Formula, Space group, System, lab value, Method, Volume [A^3/atom]
rock-salt TiC, Fm-3m, at 12 GPa, TiC (Fm-3m) at ambient pressure: volume 10.13 Å³/atom (diffraction), DFT-LDA, 9